Simulation summary

Compound, Symmetry, System, expt., Method, Remark, Volume [Å³ per atom]
TiMo4AlC2, P-6m2, -, -, r²SCAN+SOC, -, 13
ScInAl2N4, "R-3m, rhombohedral", at a pressure of 7.5 GPa, -, PET-OMat-S+D3(BJ) (machine-learned potential), -, 10
Er2PdAg, "P4/mmm, tetragonal", -, -, hybrid DFT (HSE06), doubtful, 22
NbWB2, "Pmc2_1, orthorhombic", -, -, hybrid DFT (HSE06), -, 11
Mn3Rh, "Pm-3m, cubic", -, -, DFT (r2SCAN), -, 11
ZnVN2, "R-3m, rhombohedral", -, -, r²SCAN+D3(BJ)-ATM, -, 9
CaZnSn, P63/mmc, -, CaZnSn (P63mc): volume = 23.86 Å³/atom (diffraction), r²SCAN+SOC, -, 25
V4FeW3, "Im-3m, cubic", -, -, hybrid DFT (HSE06), -, 14
SrPtAgGe2, "I-4m2, tetragonal", -, -, PBEsol+U, -, 20
AlGe, P-1, -, -, DFT (r2SCAN), -, 21
MgZnPbSnS4, "P2/m, monoclinic", +1.2% uniaxial deformation along [010], -, DFT (PBEsol), -, 21
La4BiAsSb2, "P2/m, monoclinic", -, -, N12, -, 33
YAgTe2, "P2/m, monoclinic", -, -, rMS-RPBEl, -, 32
Pd3Au, "R-3m, rhombohedral", -, -, r²SCAN+SOC, -, 16
LiSn2I5, C2, -, -, mBEEF, -, 42
CaZn2AlSi, "Imm2, orthorhombic", -, -, optB86b-vdW, -, 18
ZrSSe, "P3m1, trigonal", at a pressure of 1.5 GPa, -, GFN1-xTB (tight binding), doubtful: it relaxed to a cell whose proportions differ from the given one's by over 8%, 22
LiPbBr3, P21/m, -, -, r²SCAN+rVV10, -, 31
KCdF2Br, "P4/mmm, tetragonal", -, -, r²SCANh, -, 22
Ge5C, "I-4m2, tetragonal", -, -, DFT (r2SCAN), -, 19
CrCu3Te4, "P-43m, cubic", -, -, HISS, -, 27
SnNb4Ge5, "R3m, rhombohedral", -, -, DFT (r2SCAN), -, 19
BaSrAg2PAs, "Imm2, orthorhombic", -, -, HISS, -, 26
B2 ScRh, "Pm-3m, cubic", -, volume = 16.45 Å³/atom (diffraction), PET-OMAD-S (machine-learned potential), -, 16
Ag4Al, "Immm, orthorhombic", at a pressure of 10 GPa, -, DFT (PBEsol), -, 15
SrNa2SiSSe3, "Cm, monoclinic", -, -, DFT (PBEsol), -, 24
MgS (magnesium sulfide), "P4_2/mnm, tetragonal", at a pressure of 2 GPa, MgS (Fm-3m) at ambient pressure: volume = 17.61 Å³/atom (diffraction), DFT (PBEsol), -, 23
CsPbBr3 (cesium lead bromide), "Cmcm, orthorhombic", under biaxial strain of +1.2% in the (010) plane, "unstrained CsPbBr3 (Pnma): volume = 39.66 Å³/atom (293 K, diffraction)", PET-MAD-S 1.6 (machine-learned potential), -, 39
Ca3GaO, Pm-3m, +0.8% biaxial strain in the (001) plane, -, DFT (PBEsol), "doubtful: the k-mesh, or the interpolation on it, may be too coarse", 21
TiV4W, "F-43m, cubic", -, -, DFT (r2SCAN), -, 14
Si4C3Ge, "P-43m, cubic", -, -, BEEF-vdW, -, 13
MgPb3SnS5, "R3m, rhombohedral", -3.6% uniaxial deformation along [0001], -, DFT-LDA, -, 23